Simulation summary

When CaF2-type CoSi2 is calculated with GFN1-xTB (tight binding) (remark: without LO-TO splitting), the top zone-centre optical mode is 336 cm^-1.
When ordered Ge0.25Si0.75O2 (space group C2) is calculated with rigid-ion Morse (force field), the V/N is 14.5 Å³/atom.
We ran GGA-PBEsol on ordered PbS0.5Se0.5 (space group R-3m) and found that its formation energy is -0.54 eV per atom.
We ran MACE-MPA-0 (machine-learned potential) on BaYAu2O5 (space group P4/mmm) and found that its elastic stiffness c44 is 10.61 GPa, its Poisson's ratio (Hill) is 0.371, its longitudinal sound velocity vl (polycrystalline) is 3.904 km/s, its isotropic aggregate VS is 1.768 km/s and its elastic Debye temperature θD is 238.3 K.
We ran GGA-PBE on a freestanding sheet of NiO and found that its electronic DOS in a window of about ±0.4 eV centered on the Fermi energy is 0.900 states/eV per atom, its spin polarisation in the vicinity of the Fermi level is -48.35 % and its largest on-site spin moment is 0.871 Bohr magnetons.
We ran GGA-PBEsol on cassiterite (SnO2) (applied [001]–[100] shear of +2.4%) and found that its mean nearest-neighbour distance is 2.064 Å, its shortest bond length from Sn to its first coordination sphere is 2.064 Å and its first-shell Sn bond distance (max.) is 2.083 Å.
When GeSi7 (space group Amm2) is calculated with GGA-PBEsol, the V/N is 20.4 Å³/atom.
We ran EAM (force field) on PdPtNi2 (space group R-3m) (remark: without LO-TO splitting) and found that its top zone-centre optical mode is 258 cm^-1.
We ran DFT-LDA on Pb3ZrTi2O9 (space group Pmm2) (+1.5% strain applied along the [100] axis) and found that its V/N is 12.9 Å³/atom.
We ran MACE-MPA-0 (machine-learned potential) on HfWN2 (space group P-6m2) and found that its lowest ω_opt(Γ) (< 0 if imaginary) is -60.28 cm^-1.
We ran GGA-PBE on Ga3P2As (space group P3m1) and found that its volumetric mass density is 4.400 g/cm3, its mean nearest-neighbour distance is 2.398 Å, its cell parameter a is 3.948 Å, its c-axis lattice parameter is 9.672 Å and its mean distance d_avg of the 4 nearest atoms from the Ga site is 2.418 Å.
We ran PBE+SOC on GeWO5 (space group I4mm) (pressurized to 20 GPa) and found that its calculated electronic band gap is 1.91 eV.
We ran DFT-LDA on TiWGa6 (space group C2/m) and found that its electronic DOS in a window of about ±0.2 eV centered on the Fermi energy is 0.300 states/eV per atom.
When Ta3WC4 (space group Pmmm) is calculated with r²SCAN, the V/N is 11.0 Å³/atom.
When AlIn5NAs5 (space group Pm) is calculated with PBE+D3(BJ), the calculated electronic band gap is 0.00 eV.
We ran GGA-PBEsol on Li2TiWO6 (space group P4/m) and found that its V/N is 10.5 Å³/atom.
When AsVO4 (space group Cmcm) is calculated with WC, the calculated electronic band gap is 0.00 eV.
When Be3Zn3S4Se2 (space group Cm) ([001] axis strained by +1%, remaining dimensions unchanged) is calculated with HSE06@PBE, the calculated minimum direct band gap is 3.875 eV.
When ordered In0.5Ga0.25Al0.25As (space group Pmm2) is calculated with r²SCAN+D3(BJ), the G_VRH is 36.64 GPa, the VRH-averaged elastic modulus E is 93.21 GPa, the Poisson's ratio (Hill) is 0.272, the Vickers hardness HV from an empirical formula is 5.532 GPa and the longitudinal sound velocity vl (polycrystalline) is 4.759 km/s.
When Li2AsPS6 (space group Cm) is calculated with GLLB-SC, the calculated minimum direct band gap is 3.089 eV.
When NbMg (space group Pm-3m) is calculated with MACE-MPA-0 (machine-learned potential), the V/N is 18.7 Å³/atom.
When ScPb2TaO6 (space group Pmm2) is calculated with HSE03, the calculated electronic band gap is 3.49 eV.
When ReAl6 (space group Cmcm) ([100] axis strained by +2.4%, remaining dimensions unchanged) is calculated with GGA-PBE, the mean nearest-neighbour distance is 2.595 Å, the shortest bond length from Re to its first coordination sphere is 2.541 Å and the first-shell Re bond distance (max.) is 2.724 Å.
We ran DFT-LDA on CsSrI3 (space group Cm) (remark: doubtful) and found that its direction-averaged hole mass mh (harmonic mean) is 1.162 m_0.
We ran GGA-PBE on YGa2AlN4 (space group I-4m2) and found that its direction-averaged hole mass mh (harmonic mean) is 0.229 m_0.
We ran GFN1-xTB (tight binding) on Ga2AlAs3 (space group Imm2) (biaxially strained by +0.8% in the (001) plane) and found that its V/N is 23.4 Å³/atom.
When AlScO3 (space group P3m1) is calculated with MACE-MPA-0 (machine-learned potential), the formation energy is -3.28 eV per atom.
When Eu2Zn2In (space group P4/mbm) is calculated with PBE+U, the cell parameter a is 8.120 Å and the c-axis lattice parameter is 4.192 Å.
When defect chalcopyrite ZnIn2Te4 (biaxially strained by +0.5% in the (001) plane) is calculated with DFT-LDA, the E_strain is 0.229 meV atom⁻¹ and the mean in-plane stress (negative in compression) is 0.248 GPa.
We ran r²SCAN on PtHg2 (space group P4/mmm) (-3% uniaxial strain along [110]) and found that its average strain perpendicular to the loading direction is 1.242 %.
We ran GGA-PBEsol on zinc-blende AlAs (space group F-43m) (applied [110]–[001] shear of +2.25%) (remark: without LO-TO splitting) and found that its top zone-centre optical mode is 356 cm^-1. As measured, unstrained AlAs (zinc blende, F-43m) has a highest zone-centre phonon of 363 cm⁻¹ (Raman).
When Hf2SnPtS8 (space group P2/m) is calculated with PBE+D3(BJ), the calculated electronic band gap is 0.69 eV.